First-principles data

Zr₃TiS₅Se₃ in P3m1, Cl substituting for S (site 5 of 5), dopant: Cl, 6.67%
functional: rVV10
cell length a: 3.703 Å
length of lattice vector c: 23.76 Å
doped-site bond distance d_avg, averaged over the 3 nearest neighbours: 2.731 Å
relative change in volume per atom: 0.641 %

Mg₃CdZn₂O₆ in P3m1, N substituting for O (site 4 of 6), site fraction 1/18
functional: revPBE
remark: doubtful: it includes the strain energy of another functional's geometry
ΔE_sub: 4.30 eV

MgCd₅S₃Se₃ in P3m1
functional: DFT-PBE
cell length a: 4.270 Å
length of lattice vector c: 20.84 Å

Ta₂Nb₂C₃ in R3m, neutral Ta interstitial, 28-atom cell, μi = μi(pure element)
functional: DFT-PBEsol
E_f: 8.45 eV

LiNaClBr in R3m, S substituting for Br, under -1.5% of biaxial strain in the (0001) plane, 1 in 7
functional: optB86b-vdW
total spin magnetic moment of the cell: 1 Bohr magnetons
largest atomic spin magnetic moment: 0.418 Bohr magnetons

CoFe (112̄0) in R3̄m, film 6.2 angstroms in thickness
functional: DFT-PBE
WF: 3.52 eV

Nb₂CP in P6₃/mmc
functional: LAK
density of electronic states g(E) within roughly 0.4 eV on either side of the Fermi level: 0.325 states/eV per atom

ilmenite CdSnO3 in R-3
functional: DFT-PBEsol
heat of formation: -1.50 eV atom⁻¹

Mg2Be4P3N in Cm
functional: DFT-PBE
remark: doubtful: it includes the strain energy of another functional's geometry
mixing energy relative to MgBe₂N₂ and MgBe₂P₂ in the P3̄m1 structure: 151.4 meV per atom

HfZrCN in R3̄m
functional: DFT-PBEsol
density of electronic states g(E) within roughly 0.4 eV on either side of the Fermi level: 0.234 states/eV per atom

MgCdTe2 in P3m1, (11-20) surface, 6.9 Å film
functional: DFT (LDA)
electron affinity: 3.80 eV

3R-NbSe₂, 2D sheet, 2 layers thick
functional: DFT-PBEsol
WF: 5.59 eV
lab value: NbSe2 (P63/mmc): work function = 5.9 eV

In₃PAsSb (0 1 0) in Imm2, film 6.6 angstroms in thickness
functional: TPSS
electron affinity: 4.43 eV

cubic ZrN (0 0 1), film 4.6 angstroms in thickness
functional: DFT-r2SCAN
WF: 2.59 eV
lab value: ZrN (Fm-3m): work function = 3.9 eV

Li₃Al₂, (101̄1)-oriented film, roughly 11 Å in thickness, corresponding to a {411} face of the cubic parent
functional: DFT-PBEsol
density of electronic states g(E) within roughly 0.2 eV on either side of the Fermi level: 0.303 states/eV per atom

RhAl₃ (1 1 0) in P4/mmm, film 4.0 angstroms in thickness
functional: DFT-r2SCAN
WF: 4.50 eV

InGa₂AlO₆ in Cm
functional: LAK
remark: doubtful
harmonic average of the effective mass of holes over crystal directions: 4.149 m0

SnO in Pmn2₁
functional: r2SCAN+D3(BJ)
remark: doubtful: it includes the strain energy of another functional's geometry
heat of formation: -1.29 eV atom⁻¹
lab value: SnO (romarchite, P4/nmm): formation enthalpy = -280.71 kJ/mol

InGaAl₂N₄ in P4̄2m, neutral antisite In on the Al sublattice, 32-atom supercell
functional: PBE0@PBE
computed widest band gap in the vicinity of the Fermi level: 3.531 eV
computed HOMO-LUMO gap: 3.531 eV

LaLuCO in R3m, neutral Lu vacancy, 28-atom supercell
functional: PBE+D3
total spin magnetic moment of the cell: 3 Bohr magnetons
largest atomic spin magnetic moment: 0.448 Bohr magnetons

Sr4HfZrTi2O12 in Pmm2
functional: DFT-PBEsol
remark: doubtful: the cell and its end members may not have kept one structure
mixing energy relative to Sr₂HfTiO₆ and Sr₂ZrTiO₆ in the Amm2 structure: 0.039 meV per atom

MgTa2O6 in P42/mnm
functional: DFT-PBE
computed bandgap: 2.92 eV
lab value: band gap = 4.28 eV (absorption edge in optical transmission)

PtPdSi₂ in Pmn2₁
functional: DFT-PBE
cell length a: 3.550 Å
lattice constant b: 5.649 Å
length of lattice vector c: 6.071 Å

LiAsF₆ in R3̄, neutral F interstitial, 32-atom supercell
functional: WC
computed widest band gap in the vicinity of the Fermi level: 2.051 eV
computed HOMO-LUMO gap: 1.558 eV

AgCuAl₃ (112̄0) in P3m1, film 8.4 angstroms in thickness
functional: DFT (LDA)
WF: 4.61 eV

SnSeS in Imma, neutral S vacancy, 24-atom cell, μi = μi(pure element)
functional: DFT-PBEsol
E_f: 1.43 eV

fcc Pt
functional: DFT-PBEsol
cell length a: 3.916 Å
ρ: 21.57 g/cm3
average nearest-neighbor distance: 2.769 Å
average distance from Pt to its 12 nearest neighbors: 2.769 Å
lab value: a = 3.916 Å (fcc), density = 21450 kg/m³ (cubic, 293 K)

W₂MoSi₆, (001)-oriented film, thickness ≈ 10 Å, indexed as {100} in the underlying tetragonal cell
functional: DFT-PBEsol
WF: 5.07 eV

hexagonal Li3P in P63/mmc, Se substituting for P, 1 in 6
functional: DFT-PBE
remark: doubtful
ΔE_sub: -0.27 eV

MgZnSn₂O₆ in R3
functional: RPBE
electron effective mass m*: 0.23 m0

WN in P6₃/mmc, neutral H at an interstitial site, N-rich case, periodic cell with 36 atoms
functional: DFT-PBEsol
E_f: 1.88 eV

TiPt7Si8 in Pm, neutral Si vacancy (site 2 of 8), 32-atom cell, from the pure elements
functional: SevenNet-l3i5 (machine-learned potential)
E_f: 0.80 eV